Au4Zn5Al in C2/m; DFT-r2SCAN; atomic volume: 15.5 A^3/atom
CaCo2Ga in Pmma; DFT-r2SCAN; atomic volume: 17.0 A^3/atom
Ag2 Se4 Tl2 U1 in #12; r2SCAN+rVV10; atomic volume: 26.3 A^3/atom [measured: volume = 25.67 Å³/atom (100 K, diffraction)]
MgPdIn in Pnma; DFT-r2SCAN; atomic volume: 18.6 A^3/atom
Ca3 Sr8 in #12; DFT-r2SCAN; atomic volume: 52.8 A^3/atom
In6Ga in C2/m; DFT-r2SCAN; atomic volume: 25.6 A^3/atom
Sc3C2F in Immm; DFT-r2SCAN; atomic volume: 12.8 A^3/atom
Al12 Mg17 in #217; DFT-r2SCAN; atomic volume: 19.7 A^3/atom
Al2 La1 Mg9 in #141; DFT-r2SCAN; atomic volume: 23.1 A^3/atom
Ba1 Ga2 Ni1 in #63; DFT-r2SCAN; atomic volume: 21.9 A^3/atom
ZnSbBO5 in C2/c; DFT-r2SCAN; atomic volume: 10.2 A^3/atom
Fr1 Nb3 O10 Sr2 in #123; DFT-r2SCAN; atomic volume: 15.1 A^3/atom
YRuCu in Cmcm; DFT-r2SCAN; atomic volume: 17.6 A^3/atom
Lu1 S2 Th1 in #166; DFT-r2SCAN; atomic volume: 21.4 A^3/atom
Sc2 Te4 Y1 in #63; r2SCAN+rVV10; atomic volume: 28.9 A^3/atom
La5In2Te2 in Cmce; r2SCAN+rVV10; atomic volume: 33.2 A^3/atom